TlSe-type thallium indium ditelluride (space group I4/mcm) by HSE06+D3 → E_form -0.4 eV atom⁻¹
AlZnGdGe2 (space group P3m1) by DFT-r2SCAN → crystallographic density D_x 6.33 g cm⁻³, energy relative to the most stable decomposition products -31 meV atom⁻¹, energy of cohesion 3.87 eV atom⁻¹, DOS at the Fermi level 0.12 per eV per atom
Ta3Co3C (space group Fd-3m) by PBEsol+DMFT at 600 K with a fixed double counting → magnetic-ion share of the DMFT DOS at the gap edge where that share is smaller (0 if gapless or if a wide band sets the gap) 0.00 %
ordered CdTe0.75Se0.25 (space group Pmn2_1) by r²SCAN+rVV10 → shear modulus G 13 GPa, E-modulus 36.4 GPa
ZnCa2Ge3 (space group P6_3/mmc), (10-13) slab by DFT-r2SCAN → surface energy per unit area 0.9 J/m²
CuAs2O6 (space group C2/m) by r²SCAN+U+rVV10 → crystallographic density D_x 5.82 g cm⁻³
Na2LaTa2O7 (space group I4/mmm) by DFT-r2SCAN → crystallographic density D_x 6.77 g cm⁻³, energy relative to the most stable decomposition products 68 meV atom⁻¹, energy of cohesion 6.44 eV atom⁻¹, DOS at the Fermi level 0.10 per eV per atom
LiGe2N3 (space group Cmc21) by DFT-r2SCAN → calculated bandgap energy 3.5 eV [measured: band gap 4.16 eV]
Ag3Tm2KSe5 (space group Cmcm) by r²SCAN+rVV10 → shear modulus G 19.6 GPa, E-modulus 51.7 GPa
Ga2GeSe (space group I-42d) by DFT-PBEsol → volume per atom 24 Å^3/atom
Rb2Sr(CO3)2 (space group R-3m) by diffusion Monte Carlo on cohesion (with LDA's fixed nodes, against r²SCAN) → DMC correction to the cohesive energy -0.05 eV atom⁻¹
GaPt5Mn2 (space group Pbam) by DFT-r2SCAN → E_form -0.7 eV atom⁻¹
cubic perovskite NbBaO3 by PBEsol+DMFT at 600 K, paramagnetic → effective mass enhancement from dynamical mean-field theory 1.26, DMFT electronic specific heat coefficient per formula unit 4.5 mJ/(mol K²), instantaneous on-site magnetic moment m_inst (DMFT) 1.489 μ_B, local magnetic moment at long times in dynamical mean-field theory 0.19 μ_B, energy gap from paramagnetic DMFT 0.0 eV
NiCu2SiO5 (space group C2/m) by DFT-HSE06 → calculated bandgap energy 3.5 eV
Cr5GaSe8 (space group F-43m) by DFT-r2SCAN → shear modulus G 32 GPa, E-modulus 84 GPa
Pb3Ir2 (space group R-3c), (11-20) slab by DFT-r2SCAN → work function 4.1 eV
Zn2Pd5Mn (space group I4/mmm) by DFT-r2SCAN → largest atomic magnetic moment 4.27 μ_B, μ_0M_s 0.00 T, modulus of the electron spin polarization P(E_F) 0.00 %, ferromagnetic stabilization energy relative to the lowest competing magnetic order -23 meV per magnetic atom
RbYMnWO6 (space group P21) by DFT-r2SCAN → volume per atom 14 Å^3/atom
Cr3Nb3N (space group Fd-3m) by DFT-r2SCAN → shear modulus G 119 GPa, E-modulus 301 GPa
PtBaI6 (space group C2/c) by DFT-HSE06 → calculated bandgap energy 1.6 eV
P4Se5 (space group Pna2_1), (010) slab by r²SCAN+D4 → surface energy per unit area 0.2 J/m²
quadruple perovskite Fe4Cu3SrO12 (space group Im-3), (301) slab by DFT-r2SCAN → surface energy per unit area 1.2 J/m²
WMnYNaO6 (space group P2_1) by derived from the RPA on the spins' coupling (on r²SCAN+U's orbitals) → RPA stabilisation of the most favourable antiparallel state with respect to the ferromagnet 7.2 meV per magnetic atom
CaW3O9 (space group Cmcm), (010) surface by DFT-r2SCAN → surface energy per unit area 0.8 J/m²
Sc5Hf3N8 (space group R-3m) by DFT-r2SCAN → volume per atom 11 Å^3/atom
MgF2 (space group Pbcn) by AFQMC on cohesion (with the RPA's size correction) → AFQMC cohesive energy 4.953 eV atom⁻¹, relative correlation contribution to the cohesive energy 22 % [measured: MgF2 (P42/mnm): cohesive energy 352 kcal/mol]
Mn2P4O13 (space group P21/c) by r²SCAN+U → E_form -2.3 eV atom⁻¹
Ti2Zn2In (space group P4/m) by DFT-r2SCAN → net magnetic moment μ 0.0 μ_B/atom
MoNbO4 (space group Cmmm) by DFT-r2SCAN → K_0 222 GPa
GaAlP2O8 (space group C2) by DFT-r2SCAN → shear modulus G 27 GPa, E-modulus 52 GPa
Ga2SiTe (space group I-42d) by r²SCAN+rVV10 → K_0 59 GPa
η-carbide-type Cu2Ti4O, (311) slab by DFT-r2SCAN → surface energy per unit area 2.2 J/m²